Calculated properties

CuSn2 (Fm-3m), on the lattice of IrSn2 | HSE06 hybrid DFT | calculated energy gap: 0.0 eV
Ca2CuS3 (Immm, No. 71) | r2SCAN meta-GGA | lowest q = 0 optical phonon frequency ν_opt (minus sign if imaginary): 84.97 cm^-1
TlMgGaCl6 (P312) | HSE06 hybrid DFT | Debye temperature from elastic constants: 176.7 K
Ba2KOP (P4/mmm, No. 123) | GGA-PBEsol | Debye temperature from elastic constants: 274.3 K
CaCo2Ge2 (I4/mmm, No. 139), lattice parameters set to BaCo2Ge2 values | HSE06 hybrid DFT | calculated energy gap: 0.0 eV
CdMg3S2Te3Zn (Cm, No. 8), under biaxial strain of -1.6% in the (001) plane | r2SCAN meta-GGA | maximum distance from Te to its first-shell neighbors: 2.831 Å | out-of-plane strain ε⊥ for the (001) orientation: 1.829 %
CdF6NaRb (P312, No. 149) | r2SCAN meta-GGA (remark: doubtful: a missing or small moment may come from starting with too little spin, or none; without LO-TO splitting) | highest-frequency Γ mode without LO–TO splitting: 456 cm^-1
VZn3 (Fmmm) | AM05 | calculated energy gap: 0.0 eV
H3LiMg (R3c, No. 161), under +1.5% shear between [11-20] and [1-100] | HSE06+BSE | refractive index at 589 nm including excitonic effects: 2.219
Ge5SSe3Te (I4mm, No. 107) | vdW-DF-cx | heat of formation: -0.3 eV atom⁻¹
orthorhombic NiGe (Pnma), -1.5% uniaxial strain along [010] | r²SCAN+rVV10 | average DOS within approximately ±0.2 eV of the Fermi level: 0.300 states/eV per atom | longitudinal stress in uniaxial tension (+) or compression (−): -1.067 GPa
Cu2S4SiSn (I-42m, No. 121) | HISS | calculated min. direct gap: 2.253 eV | hole effective mass mh* harmonically averaged over directions: 0.411 m_e
AlBN2 (Pm, No. 6) | HSE06 hybrid DFT | calculated min. direct gap: 4.490 eV
Cu2HgSe2Te2Zr (Fmm2, No. 42), +2% (100) biaxial strain, out-of-plane dimension fixed | DFT-LDA | calculated energy gap: 0.3 eV
RhAl3 (Pm-3n) | GGA-PBEsol | electron-phonon resistivity at 300 K: 21 μΩ·cm
PRh (P6_3/mmc, No. 194) | GGA-PBEsol (remark: without LO-TO splitting) | highest-frequency Γ mode without LO–TO splitting: 335 cm^-1
MoS3SeTi (P3m1, No. 156) | GGA-PBEsol | average DOS within approximately ±0.2 eV of the Fermi level: 0.354 states/eV per atom
CNNb2Ta2 (P3m1, No. 156), under biaxial strain of -1% in the (11-20) plane | r²SCAN+SOC | average DOS within approximately ±0.2 eV of the Fermi level: 0.367 states/eV per atom | total energy per atom referenced to zero strain: 4.425 meV per atom | ⟨σ∥⟩ (tension positive): -5.322 GPa
KLiCdTe2 (P3m1) | TM | volume: 31 Å3/atom
In3Ga2AlN6 (P3m1) | GGA-PBEsol | calculated min. direct gap: 0.230 eV
Co2CrIn (I4/mmm, No. 139) | GGA-PBEsol | average DOS within approximately ±0.4 eV of the Fermi level: 1.159 states/eV per atom | degree of spin polarisation around EF: 65.69 % | largest local spin magnetic moment μ_spin: 1.730 μB
LiGaS2 (I-42d) | HSE06 hybrid DFT | calculated energy gap: 4.2 eV; vs experiment: LiGaS2 (orthorhombic Pna21): band gap 4.15 eV (single crystal, optical absorption)
AlMo2N4Zr (P3m1, No. 156) | PET-OMAD-S (machine-learned potential) | lowest q = 0 optical phonon frequency ν_opt (minus sign if imaginary): 80.39 cm^-1
AsP2Sb (Cm, No. 8) | r²SCAN+D4 | heat of formation: 0.1 eV atom⁻¹
TlCuSe (P4/nmm) | r²SCAN+rVV10 | lattice parameter a: 4.012 Å | c-axis length: 8.317 Å | density: 8.605 g/cm^3 | average nearest-neighbor distance: 2.722 Å; vs experiment: a = 4.087, c = 8.195 Å (X-ray diffraction)
MoRh2Al (P4/mmm) | DFT-LDA | heat of formation: -0.6 eV atom⁻¹
BeSO4 (I-4), at 1.5 GPa | PBE0@PBE | calculated min. direct gap: 10.25 eV
Ba2SrMgAg2 (I4/mmm) | HSE06 hybrid DFT | volume: 36 Å3/atom
AlHfRh2 (Fm-3m, No. 225) | r2SCAN meta-GGA | volume: 15 Å3/atom
Cs2TiCl4Br2 (C2/m), on the lattice of Cs2HfCl4Br2 | r2SCAN meta-GGA | calculated min. direct gap: 2.217 eV
GeMg2O8Sn2 (C2, No. 5) | r²SCAN+D3(BJ)-ATM | heat of formation: -2.2 eV atom⁻¹
CuFe2Pd3 (P4/mmm, No. 123) | r2SCAN meta-GGA | heat of formation: -0.1 eV atom⁻¹